Calculated properties

As measured, Bi4Ge3O12 (I-43d) has a band gap of 4.1 eV (eulytite, 298 K, approximate value). Within HSE06 with spin-orbit coupling, bismuth orthogermanate (Bi4Ge3O12) (space group I-43d) (on the r2SCAN structure) is found to have a computed band-gap energy of 4.47 eV. Experiment gives KPb2Cl5 (P21/c) a volume of 27.44 Å³/atom (diffraction). Within r²SCAN+D4, KPb2Cl5 (space group P21/c) (remark: it relaxed far from the starting structure) is found to have a volume of 27.3 A^3/atom. Experiment gives LaNi12B6 (Cmc21) a volume of 10.37 Å³/atom (diffraction). Within r²SCAN+rVV10, lanthanum nickel boride (LaNi12B6) (space group Cmc21) is found to have a volume of 10.1 A^3/atom. Measurements on SnO (P4/nmm) find a volume of 18.13 Å³/atom (296 K, diffraction). romarchite (tin(II) oxide) was studied in optB88-vdW, where its volume equals 18.3 A^3/atom. Experimentally, Se (P3221) has an electronic permittivity of 8 (in the basal plane, 298 K, crystalline). trigonal Se (space group P3221) was studied in GGA-PBE, where its high-frequency relative permittivity equals 9.51. Within DD-RSH-CAM with spin-orbit coupling, LaSbS2Br2 (space group P21/c) (on the r2SCAN+rVV10 structure) is found to have a computed band-gap energy of 3.43 eV. In experiments on PrFe4P12 (Im-3), a = 7.815 Å (X-ray diffraction). filled skutterudite PrFe4P12 was studied in revPBE+D3, where its unit-cell parameter a equals 7.681 Å. WB4 (space group P63/mmc) was studied in vdW-DF3-opt2, where its volume equals 8.3 A^3/atom.